Calculated properties

triclinic CuDy2Ge4O12 (space group P-1, no. 2) | r²SCAN+rVV10 | density: 5.87 g/cm³ | energy above competing phases: 54 meV/atom
trigonal AlCuNi (space group P-3m1, no. 164) | DFT (r2SCAN) | density: 7.01 g/cm³ | energy above competing phases: 67 meV/atom | states at Fermi level: 0.39 per eV per atom
Lu3MgCo2 (space group P4/mmm) | DFT (r2SCAN) | largest atomic moment: 1.34 μB | magnetisation: 0.11 T | size of the spin polarisation at Fermi level: 45 % | lead of parallel spins over the best other order: 11 meV per magnetic atom
orthorhombic BPS4 (space group I222, no. 23) | the RPA on the volume (on r²SCAN's orbitals) | volume by the RPA: 21.73 Å³ per atom [lab value: volume = 22.15 Å³/atom (diffraction)]